DFT results

Compound; Symmetry; Case; Theory; Remark; Volume [Å³ per atom]; experimental value
Mo2IrZn; P4/mmm; -; HSE06; -; 14.5; -
AgMg3Zn2; Amm2; -; HSE06; -; 18.2; -
hexagonal close-packed ruthenium; -; -; rev-vdW-DF2; -; 13.7; volume 13.57 Å³/atom (diffraction)
ordered Rb2Te0.5Se0.5; P4/mmm; -; TM; -; 46.4; -
B4AlP3As2; R3m; -; r2SCAN; -; 14.1; -
TiPt6Si4; P-6m2; -; r²SCAN+SOC; -; 15.0; -
In3AlAsSb3; R3m; -; PBEsol; -; 31.6; -
tin disulfide; Ibam; -; r²SCAN+D3(BJ); -; 29.0; -
Y4PNS2; P2/m; -; PET-OMat-S (machine-learned potential); -; 20.0; -
TaMnRh2; P4/mmm; -; r2SCAN; doubtful: it relaxed to a cell whose proportions differ from the given one's by over 8%; 14.7; -
ZnHg5Se2Te4; Cm; under 2 GPa pressure; HISS; -; 30.4; -
KHClI; Pm; under 4 GPa pressure; PBEsol; -; 24.2; -
MgGa2SiSb4; I-42m; -; PET-OMat-S+D3(BJ) (machine-learned potential); -; 29.3; -
Cd2Pb3S3Se2; Imm2; -; r2SCAN; -; 32.7; -
Ce3CoSn; Pm-3m; -; PET-OMat-S (machine-learned potential); -; 27.0; -
CdHg2In3Sb3Te3; Cm; -; MACE-MPA-0 (machine-learned potential); -; 36.5; -
ordered Sn0.25Ge0.125Si0.625; P3m1; (0001) in-plane biaxial strain of +1.6%; TPSS; -; 24.9; -
La3LuNa4O4; I4mm; -; r²SCAN+D3(BJ); -; 27.0; -
Au3In; Pmmn; -; TM; -; 17.9; volume 17.98 Å³/atom (diffraction)
PdSe2F; C2221; -; LDA; -; 18.0; -
ordered BeZnS0.5Te1.5; P-4m2; -; PBEsol+D3; -; 22.1; -
Ba2SeH2; P-3m1; -; LDA; -; 25.5; -
ordered Cd0.6Zn0.4Se0.4Te0.6; R3m; (0001) in-plane biaxial strain of +0.75%; PBEsol; -; 29.4; -
Ba2SnGe; Amm2; +2.25% biaxial strain in the (001) plane; r2SCAN; -; 37.7; -
La6LuScO2; Fm-3m; (001) in-plane biaxial strain of -1%; r²SCAN+D3(BJ); -; 26.4; -
ordered In0.2Al0.8P; R3m; (0001) in-plane biaxial strain of +0.5%; r2SCAN; -; 21.6; -
Ti2PtNiAl2; P-6m2; -; PET-OMat-S (machine-learned potential); -; 14.8; -
strontium zinc oxide; Pnma; under 8 GPa pressure; rigid-ion Morse (force field); -; 12.8; SrZnO2 (Pnma) at ambient pressure: volume 13.90 Å³/atom (diffraction)
FeMn2Pt2Ni4; Immm; -; HSE06; "not the ground state; doubtful: it relaxed to a cell whose proportions differ from the given one's by over 8%"; 13.4; -
YRhAu2; P4/mmm; -; LAK; -; 19.4; -
Pt3VSe2Te6; P3m1; -; rVV10; -; 26.0; -
SrBaMgPAs; Cmc21; -; r²SCAN+D3(BJ); -; 29.1; -